Relaxed structures from a DFT study of Cu on Nb's site in LiNbO3 (R3c)

They can include metastable forms and reference structures, such as a clean host or a free molecule. Learned potentials proposed many of the starting structures, and made any amorphous part.

A periodic cell (CuLi16Nb15O48, charge +3, net moment 3 μB), relaxed in DD-RSH-CAM with forces of up to 0.25 eV/Å left:
80
Lattice="-5.1376 -8.8986 0 -10.2753 0 0 -5.1376 -2.9662 -9.2559" pbc="T T T"
Nb -17.977 -10.357 -8.562
Nb -15.421 -5.977 -8.569
Nb -10.286 -5.908 -8.574
Nb -12.859 -10.362 -8.548
O -9.401 -10.515 -7.751
O -14.611 -4.449 -7.787
O -9.219 -7.148 -7.662
O -11.876 -6.231 -7.653
O -9.742 -4.388 -7.652
O -6.751 -2.861 -7.732
O -14.473 -10.63 -7.642
O -12.199 -8.929 -7.588
O -17.409 -8.832 -7.643
O -14.385 -7.221 -7.649
O -6.704 -6.079 -7.59
O -11.916 -2.747 -7.612
Li -10.226 -8.749 -7.136
Li -12.747 -4.558 -7.067
Li -7.854 -4.443 -7.097
Cu -5.109 -3.034 -7.031
Li -15.421 -8.889 -6.941
Nb -12.864 -7.443 -6.22
Nb -7.694 -7.395 -6.235
Nb -10.318 -2.913 -6.236
O -8.26 -5.811 -5.358
O -11.396 -4.227 -5.366
O -16.062 -10.322 -5.341
O -13.877 -8.712 -5.339
O -8.786 -8.647 -5.339
O -11.206 -7.72 -5.333
O -16.372 -7.635 -5.337
O -13.411 -5.894 -5.331
O -5.887 -3.918 -5.305
O -8.712 -3.219 -5.328
O -3.978 -2.966 -5.326
Li -10.28 -5.895 -5.104
O -5.069 -3.161 -4.629
Li -7.726 -10.251 -4.529
Li -15.305 -6.058 -4.521
Li -7.972 -1.496 -4.473
Nb -15.447 -8.882 -3.914
Nb -10.192 -8.68 -3.804
Nb -12.718 -4.581 -3.83
Nb -7.873 -4.445 -3.841
O -11.844 -9.143 -3.11
O -6.704 -5.659 -3.073
O -4.141 -4.754 -3.057
O -12.273 -2.961 -3.066
O -7.152 -2.889 -3.085
O -4.122 -1.229 -3.086
O -6.778 -9.127 -3.022
O -14.837 -7.382 -3.021
O -9.288 -1.256 -3.02
O -9.548 -7.288 -2.888
O -11.801 -5.837 -2.933
O -9.405 -4.621 -2.92
Li -12.908 -7.491 -2.314
Li -7.595 -7.393 -2.286
Li -10.325 -2.867 -2.31
Li -5.141 -2.922 -2.293
Nb -5.136 -5.886 -1.606
Nb -7.696 -1.495 -1.611
Nb -2.602 -1.472 -1.602
Nb -10.266 -5.917 -1.474
O -13.425 -8.823 -0.789
O -6.188 -7.197 -0.772
O -11.234 -1.726 -0.762
O -8.339 -8.862 -0.716
O -13.805 -6.137 -0.715
O -5.763 -4.386 -0.726
O -8.704 -2.774 -0.743
O -3.608 -2.772 -0.738
O -6.079 -1.703 -0.722
Li -15.405 -8.88 -0.598
O -11.256 -7.222 -0.634
O -8.647 -6.105 -0.615
O -10.935 -4.399 -0.644
Li -7.676 -4.395 -0.001
Li -2.647 -4.439 -0.028
Li -5.123 -0.02 0

A periodic cell (CuLi16Nb15O48, charge +1, net moment 3 μB), relaxed in DD-RSH-CAM with forces of up to 0.33 eV/Å left:
80
Lattice="-5.1376 -8.8986 0 -10.2753 0 0 -5.1376 -2.9662 -9.2559" pbc="T T T"
Li -7.719 -7.441 -9.25
Nb -18.041 -10.4 -8.563
Nb -12.87 -10.395 -8.517
Nb -15.413 -5.982 -8.548
Nb -10.252 -5.922 -8.55
O -9.403 -10.705 -7.752
O -14.51 -10.603 -7.651
O -14.386 -7.257 -7.656
O -9.256 -7.235 -7.684
O -11.887 -6.238 -7.672
O -6.744 -6.202 -7.655
O -14.729 -4.49 -7.67
O -6.812 -2.879 -7.718
O -11.88 -2.79 -7.686
O -17.431 -8.897 -7.646
O -12.187 -8.946 -7.577
O -9.715 -4.427 -7.625
Li -10.212 -8.89 -7.195
Li -12.787 -4.549 -7.125
Li -15.441 -8.888 -6.962
Li -7.746 -4.477 -6.921
Cu -5.318 -3.184 -6.684
Nb -12.828 -7.429 -6.216
Nb -7.719 -7.426 -6.238
Nb -10.344 -2.907 -6.243
O -13.428 -5.872 -5.352
O -8.377 -5.932 -5.375
O -6.281 -4.295 -5.421
O -11.488 -4.163 -5.369
O -16.067 -10.307 -5.347
O -13.869 -8.702 -5.342
O -8.752 -8.721 -5.328
O -11.225 -7.738 -5.309
O -16.385 -7.642 -5.336
O -8.783 -3.197 -5.318
O -4.148 -2.603 -5.227
O -5.189 -1.898 -5.21
Li -5.146 -5.818 -4.728
Li -10.177 -5.8 -4.629
Li -7.599 -10.204 -4.466
Li -7.969 -1.512 -4.502
Nb -7.599 -4.45 -4.02
Nb -15.398 -8.842 -3.908
Nb -10.176 -8.781 -3.832
Nb -12.752 -4.569 -3.828
O -11.833 -9.188 -3.108
O -9.32 -4.74 -3.06
O -4.184 -4.661 -3.1
O -12.256 -2.954 -3.052
O -7.101 -2.914 -3.081
O -6.735 -9.123 -3.013
O -14.771 -7.369 -3.018
O -11.803 -5.827 -2.991
O -6.67 -5.741 -3.046
O -9.262 -1.274 -3.05
O -4.076 -1.235 -2.98
O -9.564 -7.358 -2.933
Li -10.226 -2.979 -2.396
Li -7.611 -7.4 -2.275
Li -5.104 -2.959 -2.322
Li -12.812 -7.468 -2.245
Nb -10.187 -5.878 -1.553
Nb -5.149 -5.918 -1.619
Nb -7.682 -1.519 -1.627
Nb -2.555 -1.475 -1.562
O -13.412 -8.855 -0.798
O -8.321 -8.846 -0.718
O -11.249 -7.179 -0.723
O -6.158 -7.198 -0.729
O -13.801 -6.157 -0.723
O -10.89 -4.382 -0.721
O -5.738 -4.397 -0.746
O -8.689 -2.782 -0.729
O -3.565 -2.773 -0.695
O -11.201 -1.708 -0.711
O -6.074 -1.727 -0.721
O -8.606 -6.115 -0.636
Li -15.369 -8.885 -0.182
Li -10.315 -8.863 -0.037
Li -7.656 -4.412 -0.014

A periodic cell (CuLi16Nb15O48, net moment 2 μB), relaxed in DD-RSH-CAM with forces of up to 0.34 eV/Å left:
80
Lattice="-5.1376 -8.8986 0 -10.2753 0 0 -5.1376 -2.9662 -9.2559" pbc="T T T"
Li -17.979 -7.436 -9.245
Nb -18.044 -10.391 -8.569
Nb -10.254 -5.924 -8.551
Nb -12.89 -10.399 -8.523
Nb -15.388 -5.972 -8.549
O -9.385 -10.69 -7.768
O -6.89 -2.864 -7.752
O -14.546 -10.589 -7.656
O -17.428 -8.883 -7.654
O -14.382 -7.295 -7.666
O -9.266 -7.241 -7.679
O -11.884 -6.234 -7.67
O -6.743 -6.188 -7.652
O -14.638 -4.559 -7.718
O -11.871 -2.787 -7.706
O -12.187 -8.925 -7.604
O -9.719 -4.428 -7.625
Li -10.222 -8.898 -7.176
Li -12.778 -4.549 -7.113
Li -15.445 -8.889 -6.97
Li -7.731 -4.467 -6.93
Cu -5.312 -3.194 -6.648
Nb -10.347 -2.897 -6.256
Nb -12.839 -7.447 -6.231
Nb -7.71 -7.405 -6.243
O -16.073 -10.297 -5.355
O -13.432 -5.894 -5.364
O -8.391 -5.919 -5.379
O -6.3 -4.318 -5.38
O -11.521 -4.136 -5.387
O -13.871 -8.723 -5.344
O -8.721 -8.671 -5.309
O -11.235 -7.781 -5.328
O -16.371 -7.63 -5.335
O -8.794 -3.195 -5.32
O -3.934 -2.462 -5.097
O -5.085 -1.859 -5.076
Li -5.136 -5.827 -4.723
Li -10.151 -5.847 -4.564
Li -7.603 -10.186 -4.505
Li -7.955 -1.521 -4.487
Nb -7.594 -4.461 -4.027
Nb -15.397 -8.844 -3.913
Nb -10.191 -8.82 -3.85
Nb -12.767 -4.545 -3.846
O -11.85 -9.218 -3.121
O -9.353 -4.747 -3.073
O -4.2 -4.655 -3.115
O -7.115 -2.927 -3.073
O -9.263 -1.281 -3.061
O -6.732 -9.135 -3.02
O -14.771 -7.368 -3.024
O -9.596 -7.356 -2.977
O -11.832 -5.819 -3.02
O -6.685 -5.754 -3.033
O -12.251 -2.967 -3.014
O -4.088 -1.204 -2.899
Li -10.223 -3.001 -2.384
Li -5.118 -2.948 -2.386
Li -7.644 -7.403 -2.27
Li -12.803 -7.451 -2.219
Nb -10.199 -5.877 -1.583
Nb -5.158 -5.924 -1.623
Nb -7.695 -1.524 -1.629
Nb -2.551 -1.473 -1.552
O -13.427 -8.867 -0.801
O -11.274 -7.192 -0.76
O -8.694 -2.816 -0.768
O -8.324 -8.835 -0.732
O -6.157 -7.197 -0.73
O -13.801 -6.156 -0.74
O -8.619 -6.118 -0.679
O -10.904 -4.396 -0.739
O -5.735 -4.4 -0.743
O -3.546 -2.771 -0.669
O -11.189 -1.696 -0.696
O -6.084 -1.732 -0.72
Li -15.381 -8.895 -0.107
Li -10.34 -8.843 -0.06
Li -7.658 -4.44 -0.007

A periodic cell (CuLi16Nb15O48, charge +3, atomic moments summing to 1 μB), relaxed in r2SCAN with forces of up to 0.49 eV/Å left:
80
Lattice="-5.1376 -8.8986 0 -10.2753 0 0 -5.1376 -2.9662 -9.2559" pbc="T T T"
Li -12.814 -7.365 -9.215
Li -10.271 -2.969 -9.228
Nb -17.985 -10.359 -8.57
Nb -12.845 -10.354 -8.56
Nb -15.433 -5.953 -8.566
Nb -10.284 -5.899 -8.573
O -14.526 -4.405 -7.855
O -14.526 -10.568 -7.657
O -9.446 -10.442 -7.722
O -17.329 -8.807 -7.665
O -14.422 -7.295 -7.655
O -9.228 -7.212 -7.671
O -11.926 -6.178 -7.651
O -9.663 -4.364 -7.654
O -6.744 -2.883 -7.69
O -12.138 -8.885 -7.613
O -6.742 -5.996 -7.554
O -11.918 -2.813 -7.629
Li -10.245 -8.764 -7.064
Li -12.76 -4.535 -6.99
Li -7.813 -4.422 -7.026
Cu -5.074 -3.03 -6.979
Li -15.431 -8.888 -6.935
Nb -12.898 -7.444 -6.236
Nb -7.692 -7.414 -6.245
Nb -10.295 -2.894 -6.25
O -16.149 -10.302 -5.359
O -13.864 -8.805 -5.351
O -8.778 -8.748 -5.359
O -11.18 -7.692 -5.352
O -8.332 -5.813 -5.354
O -11.381 -4.279 -5.395
O -16.315 -7.58 -5.344
O -13.509 -5.869 -5.339
O -5.84 -4.042 -5.302
O -8.622 -3.162 -5.346
O -3.849 -3.03 -5.319
Li -10.299 -5.906 -5.038
O -5.063 -3.182 -4.616
Li -7.761 -10.3 -4.541
Li -15.327 -6.034 -4.512
Li -7.915 -1.507 -4.471
Nb -15.448 -8.885 -3.915
Nb -12.729 -4.557 -3.861
Nb -7.869 -4.445 -3.855
Nb -10.197 -8.693 -3.821
O -11.913 -9.116 -3.126
O -6.704 -5.735 -3.09
O -12.214 -2.919 -3.083
O -7.072 -2.884 -3.087
O -4.164 -1.311 -3.086
O -6.844 -9.081 -3.038
O -14.765 -7.364 -3.027
O -11.813 -5.89 -2.981
O -4.187 -4.693 -3.037
O -9.308 -1.34 -3.028
O -9.488 -7.26 -2.928
O -9.467 -4.56 -2.949
Li -12.89 -7.457 -2.294
Li -7.608 -7.392 -2.27
Li -10.338 -2.877 -2.311
Li -5.151 -2.934 -2.285
Nb -5.148 -5.883 -1.608
Nb -7.695 -1.483 -1.62
Nb -2.613 -1.473 -1.61
Nb -10.273 -5.895 -1.488
O -13.486 -8.793 -0.786
O -6.18 -7.272 -0.768
O -3.597 -2.848 -0.755
O -11.204 -1.688 -0.754
O -8.406 -8.834 -0.714
O -11.245 -7.291 -0.676
O -13.756 -6.097 -0.729
O -11.023 -4.376 -0.665
O -5.844 -4.365 -0.736
O -8.691 -2.837 -0.737
O -6.028 -1.642 -0.731
O -8.594 -6.045 -0.645
Li -15.418 -8.886 -0.456
Li -2.66 -4.45 -0.016

A periodic cell (CuLi16Nb15O48, charge -1, net moment 3 μB), relaxed in DD-RSH-CAM with forces of up to 0.19 eV/Å left:
80
Lattice="-5.1376 -8.8986 0 -10.2753 0 0 -5.1376 -2.9662 -9.2559" pbc="T T T"
Li -5.12 -2.962 -9.172
Nb -18.017 -10.376 -8.544
Nb -12.841 -10.387 -8.53
Nb -15.405 -5.905 -8.531
Nb -10.245 -5.937 -8.539
O -14.486 -10.613 -7.672
O -9.335 -10.634 -7.653
O -17.377 -8.857 -7.667
O -14.403 -7.212 -7.659
O -9.276 -7.23 -7.656
O -11.901 -6.174 -7.687
O -6.763 -6.179 -7.686
O -11.86 -2.777 -7.68
O -12.25 -8.86 -7.649
O -14.829 -4.408 -7.615
O -9.683 -4.42 -7.643
O -6.711 -2.754 -7.638
Li -12.84 -4.528 -7.097
Li -15.422 -8.877 -6.97
Li -10.301 -9.023 -6.886
Li -7.618 -4.437 -6.879
Cu -5.222 -2.928 -6.39
Nb -12.835 -7.399 -6.227
Nb -7.702 -7.419 -6.231
Nb -10.296 -2.938 -6.241
O -16.036 -10.31 -5.369
O -16.354 -7.627 -5.351
O -13.462 -5.852 -5.376
O -8.318 -5.902 -5.369
O -11.409 -4.179 -5.379
O -10.885 -10.283 -5.335
O -13.852 -8.688 -5.345
O -8.692 -8.697 -5.332
O -11.237 -7.614 -5.345
O -6.236 -4.205 -5.333
O -8.726 -3.18 -5.326
O -13.903 -3.05 -5.273
Li -5.141 -5.804 -4.747
Li -7.642 -1.511 -4.698
Li -7.68 -10.307 -4.605
Li -10.147 -6.016 -4.54
Nb -10.316 -9.013 -3.975
Nb -7.602 -4.43 -3.981
Nb -15.386 -8.889 -3.911
Nb -12.809 -4.493 -3.892
O -6.759 -9.14 -3.051
O -9.691 -7.407 -3.05
O -9.315 -4.737 -3.08
O -4.193 -4.667 -3.065
O -11.918 -9.142 -3.021
O -14.786 -7.39 -3.011
O -11.857 -5.769 -3.024
O -6.675 -5.751 -3.034
O -12.231 -2.949 -3.02
O -7.111 -2.926 -3.001
O -9.283 -1.292 -3.03
O -4.122 -1.317 -3.024
Li -7.753 -7.436 -2.396
Li -12.8 -7.441 -2.259
Li -10.23 -3.066 -2.325
Li -5.133 -2.988 -2.32
Nb -10.217 -5.955 -1.643
Nb -5.149 -5.941 -1.61
Nb -7.7 -1.475 -1.605
Nb -2.556 -1.484 -1.599
O -10.839 -4.416 -0.755
O -13.458 -8.851 -0.721
O -8.307 -8.866 -0.716
O -11.282 -7.206 -0.728
O -6.131 -7.215 -0.696
O -13.796 -6.159 -0.724
O -8.621 -6.178 -0.72
O -5.737 -4.406 -0.737
O -8.712 -2.752 -0.697
O -3.571 -2.77 -0.711
O -11.224 -1.703 -0.706
O -6.09 -1.708 -0.714
Li -10.3 -8.87 -0.039
Li -12.768 -4.477 -0.029
Li -7.706 -4.445 -0.004

A periodic cell (CuLi16Nb15O48, charge -3, atomic moments summing to 1 μB), relaxed in r2SCAN with forces of up to 0.48 eV/Å left:
80
Lattice="-5.1376 -8.8986 0 -10.2753 0 0 -5.1376 -2.9662 -9.2559" pbc="T T T"
Li -5.168 -2.957 -9.047
Nb -12.883 -10.375 -8.573
Nb -18 -10.383 -8.541
Nb -15.408 -5.914 -8.535
Nb -10.274 -5.932 -8.531
O -6.83 -2.853 -7.778
O -9.362 -10.567 -7.659
O -14.571 -10.543 -7.685
O -17.292 -8.836 -7.665
O -12.171 -8.821 -7.68
O -14.422 -7.3 -7.663
O -9.308 -7.311 -7.651
O -11.954 -6.077 -7.655
O -6.829 -6.126 -7.682
O -9.565 -4.403 -7.66
O -11.842 -2.856 -7.678
O -14.773 -4.408 -7.625
Li -15.418 -8.896 -6.953
Li -10.332 -9.043 -6.891
Li -12.939 -4.351 -6.885
Li -7.573 -4.408 -6.898
Cu -5.145 -2.956 -6.309
Nb -12.834 -7.415 -6.238
Nb -7.716 -7.417 -6.233
Nb -10.268 -2.977 -6.233
O -13.83 -8.791 -5.355
O -16.298 -7.586 -5.351
O -11.167 -7.591 -5.365
O -8.405 -5.893 -5.361
O -11.198 -4.36 -5.356
O -16.099 -10.325 -5.345
O -10.927 -10.288 -5.334
O -8.651 -8.79 -5.335
O -13.541 -5.911 -5.332
O -6.2 -4.32 -5.339
O -13.557 -3.188 -5.322
O -8.607 -3.099 -5.341
Li -12.788 -10.398 -4.687
Li -5.149 -5.866 -4.695
Li -12.853 -1.514 -4.657
Li -10.268 -5.949 -4.554
Nb -10.314 -9.022 -3.982
Nb -7.58 -4.425 -3.986
Nb -12.906 -4.342 -3.978
Nb -15.404 -8.896 -3.919
O -9.614 -7.397 -3.084
O -11.822 -5.798 -3.081
O -9.34 -4.64 -3.08
O -11.977 -9.075 -3.019
O -6.803 -9.058 -3.033
O -14.703 -7.377 -3.023
O -6.696 -5.838 -3.029
O -4.26 -4.622 -3.014
O -12.118 -2.897 -2.978
O -7.008 -2.896 -2.999
O -9.3 -1.369 -3.021
O -4.132 -1.401 -3.023
Li -12.791 -7.357 -2.319
Li -7.779 -7.399 -2.326
Li -10.245 -3.038 -2.304
Li -5.134 -2.971 -2.282
Nb -10.3 -5.929 -1.726
Nb -5.147 -5.934 -1.612
Nb -7.71 -1.467 -1.604
Nb -2.555 -1.486 -1.601
O -8.435 -8.843 -0.773
O -11.298 -7.276 -0.76
O -8.607 -6.13 -0.792
O -13.554 -8.856 -0.697
O -6.117 -7.294 -0.724
O -13.747 -6.101 -0.713
O -10.925 -4.382 -0.748
O -5.829 -4.39 -0.712
O -8.684 -2.837 -0.709
O -3.555 -2.848 -0.708
O -6.032 -1.653 -0.708
O -11.166 -1.633 -0.695
Li -10.307 -8.846 -0.016
Li -12.796 -4.46 -0.017
Li -7.746 -4.492 -0.018
